Simulation summary

We ran RPBE on Dy-211 (CuDy₂BaO₅) and found that its mean atomic volume is 14.5 Å³ per atom. In the lab, it shows a volume of 13.81 Å³/atom (diffraction).

When rhombohedral cesium germanium chloride in R3m (structure relaxed with r2SCAN+rVV10) is calculated with G₀W₀@r2SCAN, the calculated min. direct gap is 3.44 eV.

We ran HLE17 on CsSbS2 in P21/c (on the r2SCAN+rVV10 structure) and found that its calculated min. direct gap is 2.36 eV.

We ran r2SCAN0 on zircon-type europium orthovanadate and found that its spin moment per Eu atom is 5.92 μB.

When A-type cerium(III) oxide is calculated with optB88-vdW, the spin moment per Ce atom is 0.83 μB.

We ran LDA on lithium trivanadate in P2₁/m (remark: the highest polar mode's) and found that its ωTO(Γ) is 1040 cm-1.

We ran r2SCANh on α-KNO3 in Pnma and found that its calculated Eg is 4.61 eV.

We ran PBEsol on InTi₂C MAX phase and found that its B0 is 140 GPa. In the lab, it shows a bulk modulus of 148 GPa (211 MAX phase, hexagonal, powder, 300 K, high-pressure synchrotron XRD in DAC).